Simulation summary

MgCu2 in I4/mmm, +3% uniaxial strain along [100]
functional: WC
D(E) averaged from about 0.2 eV below to about 0.2 eV above E_F: 0.309 states/eV per atom
average band velocity magnitude at E_F: 10.61 10⁵ m/s
uniaxial stress σ (positive in tension): 0.313 GPa

t-tellurium, +1.2% [0001] uniaxial strain
functional: PBE
lattice parameter a: 4.484 Å
unit cell dimension c: 6.042 Å
crystal density: 6.042 g cm⁻³
mean NN distance: 2.896 Å
shortest Te–neighbor distance in the first coordination shell: 2.896 Å
longest Te bond length in the first coordination shell: 2.896 Å
experiment: unstrained Te (hexagonal, helical chains, P3121): a = 4.45, c = 5.95 Å (295 K); unstrained Te (hexagonal-rhombohedral, metallic, P3121): density = 6.24 g/cm³

BiLi₂NbO₆ in R3̄
functional: PBE
electron effective mass: 0.74 m₀

ordered Mo₀.₂₅W₀.₇₅ in Fm3̄m, (001)-plane biaxial strain: +1%
functional: PBE
remark: doubtful: the k-mesh, or the interpolation on it, may be too coarse
D(E) averaged from about 0.2 eV below to about 0.2 eV above E_F: 0.513 states/eV per atom
average band velocity magnitude at E_F: 5.324 10⁵ m/s

Ti2Pt2GeSi in P-4m2
functional: PBEsol
remark: doubtful
static dielectric constant: 23

CoMnNi in P3m1, cell parameters taken from CoPtNi
functional: PBEsol
remark: doubtful
magnetization M: 1.8 μ_B/atom

La₃MnPrPt in I4̄m2
functional: PBE
lattice parameter a: 10.09 Å
unit cell dimension c: 14.13 Å

GeS (germanium monosulfide), isolated sheet
functional: PBE
remark: doubtful
VBM depth below vacuum: 6.5 eV

BrCdS₂Sb in C2/m, -1.5% [100] uniaxial strain
functional: r2SCAN
longest S bond length in the first coordination shell: 2.993 Å
average lateral strain: 0.393 %

WMo in Pmmm, -4.5% biaxial strain in the (100) plane
functional: EAM (force field)
energy relative to the unstrained structure: 105.4 meV per atom
half-trace of the in-plane stress tensor (compression negative): -22.83 GPa

ordered AgGa₀.₅Al₀.₅O₂ in Pc
functional: PBEsol
mean bond length between the Ag site and its 4 nearest neighbours: 2.361 Å

BaPbZr2O6 in Amm2, -3% biaxial strain in the (100) plane
functional: PBEsol
energy relative to the unstrained structure: 29.45 meV per atom
half-trace of the in-plane stress tensor (compression negative): -11.32 GPa

ordered YTa₀.₅Nb₀.₅O₄ in C2, -1.5% [010] uniaxial strain
functional: HSE06@PBE
calculated lowest direct band-gap energy E_dir: 5.920 eV

LuSi2TaO8 in I-4
functional: LDA
remark: doubtful: it includes the strain energy of another functional's geometry
enthalpy of formation: -3.3 eV atom⁻¹

Co₃CuNi₄ in P3m1
functional: PBEsol
lattice parameter a: 2.456 Å
unit cell dimension c: 16.09 Å
crystal density: 9.384 g cm⁻³
mean NN distance: 2.436 Å
shortest Cu–neighbor distance in the first coordination shell: 2.456 Å
longest Cu bond length in the first coordination shell: 2.523 Å

delta′-NbN in P63/mmc, +2.4% uniaxial strain along [0001]
functional: PBEsol
average lateral strain: -0.490 %

CsLaTi2S6 in P-6m2, at 4.5 GPa
functional: r2SCAN
D(E) averaged from about 0.2 eV below to about 0.2 eV above E_F: 0.236 states/eV per atom

Ge₂Si₂VW in Amm2
functional: LDA
D(E) averaged from about 0.2 eV below to about 0.2 eV above E_F: 0.350 states/eV per atom

CuAu-ordered GaAs₀.₅Sb₀.₅
functional: PBEsol
lattice parameter a: 4.167 Å
unit cell dimension c: 5.889 Å
crystal density: 5.458 g cm⁻³
mean NN distance: 2.523 Å

Ga₂LaO₆Y in P4/mmm, pressurized to 3 GPa
functional: PBEsol
electron effective mass: 0.52 m₀

CsCl-type CuZr, -0.8% [110] uniaxial strain
functional: PBEsol
crystal density: 7.690 g cm⁻³
mean NN distance: 2.785 Å
shortest Zr–neighbor distance in the first coordination shell: 2.785 Å
longest Zr bond length in the first coordination shell: 2.794 Å
experiment: unstrained CuZr (amorphous): density = 7.3 g/cm³ (metallic glass)

LuO₃Y in P3m1, +1% [112̄0] uniaxial strain
functional: AM05
volume per atom: 13 Å³ per atom

rutile hafnium oxide
functional: PBE
calculated band gap E_g: 4.0 eV
experiment: HfO2 (monoclinic, P21/c): band gap = 6.0 eV (approximate)

Co₂P₁₂Zr in C2/c
functional: PBE
volume per atom: 15 Å³ per atom

Ga₂InN₃ in Cm
functional: PET-MAD-S 1.6 (machine-learned potential)
volume per atom: 13 Å³ per atom

ordered Ba₀.₅Ca₀.₅TiO₃ in Fm3̄m, cell parameters taken from BaSrTi₂O₆
functional: r2SCAN
bulk modulus B: 173 GPa

CuMgO₆Zn₄ in P3m1, (0001)-plane biaxial strain: -3%
functional: PBE
strain along the (0001) plane normal: 2.890 %

PtTe2 in P-3m1
functional: rev-vdW-DF2
crystal density: 9.951 g cm⁻³
mean NN distance: 2.721 Å
lattice parameter a: 4.073 Å
unit cell dimension c: 5.230 Å
mean bond length between the Te site and its 3 nearest neighbours: 2.721 Å
experiment: density = 9.8 g/cm³ (CdI2 type, single crystal, slightly Pt-deficient, trace S, hydrostatic weighing), a = 4.026, c = 5.221 Å (diffraction)

BrHgI in P4̄m2
functional: RPBE+D3
electron effective mass: 0.21 m₀

YNi₂B₂C (yttrium nickel borocarbide) in I4/mmm, pressurized to 3 GPa
functional: r2SCAN
D(E) averaged from about 0.2 eV below to about 0.2 eV above E_F: 0.453 states/eV per atom

BaO₆Pt₃ in Cmmm
functional: vdW-DF
enthalpy of formation: -1.1 eV atom⁻¹

In2YAlN4 in Pm
functional: PET-OMAD-S (machine-learned potential)
remark: without LO-TO splitting
highest phonon wavenumber at q = 0 (without LO–TO splitting): 679 cm⁻¹